Simulation summary

## BaMgAg2V2O8 (P-3), +2.25% uniaxial strain along [1-100]
PET-OMAD-S (machine-learned potential) results
remark: without LO-TO splitting
highest phonon wavenumber at q = 0 (without LO–TO splitting): 857 cm-1

## TiTaSb (I4/mmm), +5.4% shear strain between [001] and [110]
HSE06 results
calculated band gap Eg: 0.0 eV

## Cu2ZnSnSe4 (I-42m), -2.4% uniaxial strain along [110], other dimensions held
PBEsol results
remark: without LO-TO splitting
highest phonon wavenumber at q = 0 (without LO–TO splitting): 233 cm-1
measured: unstrained Cu2ZnSnSe4 (I-4): highest zone-centre phonon = 236 cm⁻¹ (powder, Raman)

## CaO (calcium oxide) (P63/mmc)
vdW-DF2 results
average volume per atom: 17 Å3/atom
measured: CaO (Fm-3m): volume = 13.95 Å³/atom (298 K, diffraction)

## In3AlAs2Sb2 (P3m1), -1% uniaxial strain along [0001]
HSE06 results
calculated band gap Eg: 0.0 eV

## CdAg2SnS4 (I-4)
r2SCAN results
average volume per atom: 25 Å3/atom

## Ti3AlC2 (titanium aluminum carbide 312) (P63/mmc)
LDA results
average volume per atom: 12 Å3/atom

## FeP4 (C2221)
OFR2 results
average volume per atom: 14 Å3/atom
measured: volume = 14.13 Å³/atom (diffraction)